Simulation summary

VCrFeGe in F4̄3m / r2SCAN / cell volume per atom 12.0 Å^3/atom
ZrAu₆Zn in C2/m / r2SCAN / cell volume per atom 17.5 Å^3/atom
Y₂SnSi in P2₁/m / r2SCAN / cell volume per atom 24.7 Å^3/atom
GdPaMn₄Si₄ in P4/mmm / r2SCAN / cell volume per atom 16.7 Å^3/atom
MgZrNiZn in F4̄3m / r2SCAN / cell volume per atom 16.0 Å^3/atom
CsCo₂InCl₈ in R3̄ / r2SCAN+U+rVV10 / cell volume per atom 26.1 Å^3/atom
HgMnBr₄ in R3̄m / r2SCAN+U+rVV10 / cell volume per atom 28.2 Å^3/atom
La₂O₂(SO₄) in C2/c / r2SCAN / cell volume per atom 13.8 Å^3/atom
Cu₄O(PO₄)₂ in P1̄ / r2SCAN+U / cell volume per atom 11.3 Å^3/atom; vs observed: volume 11.25 Å³/atom (diffraction)
La₂Rh₅Zn₂In in P4/mbm / r2SCAN / cell volume per atom 17.8 Å^3/atom
In₂BiSb in I4̄2d / r2SCAN+rVV10 / cell volume per atom 36.2 Å^3/atom
PdCu₁₄Si in Amm2 / r2SCAN / cell volume per atom 11.7 Å^3/atom
Zr4Ga3Al in Pmm2 / r2SCAN / cell volume per atom 19.4 Å^3/atom
MgPd₄Sn₅ in C2/m / r2SCAN / cell volume per atom 20.4 Å^3/atom
Y8CoIn3 in P63mc / r2SCAN / cell volume per atom 27.5 Å^3/atom
HfZr₂FeCu₂Al₃ in Amm2 / r2SCAN / cell volume per atom 16.3 Å^3/atom
ZnInGa in P4/nmm / r2SCAN / cell volume per atom 19.5 Å^3/atom
CdSnAs2 in P-4m2 / r2SCAN+rVV10 / cell volume per atom 27.9 Å^3/atom
La₉Mg₂In in P4/mmm / r2SCAN / cell volume per atom 33.7 Å^3/atom
CsPu2F7 in Cmmm / r2SCAN / cell volume per atom 20.4 Å^3/atom
Sc4MgAg3 in Pmmm / r2SCAN / cell volume per atom 20.6 Å^3/atom
Ra₃TiO₅ in I4/mcm / r2SCAN / cell volume per atom 19.1 Å^3/atom
TlCa₂AcTe₄ in P2/m / r2SCAN+rVV10 / cell volume per atom 35.4 Å^3/atom
AgNO₃ in P2₁2₁2 / r2SCAN / cell volume per atom 13.2 Å^3/atom; vs observed: AgNO3 (Pbca): volume 12.97 Å³/atom (diffraction)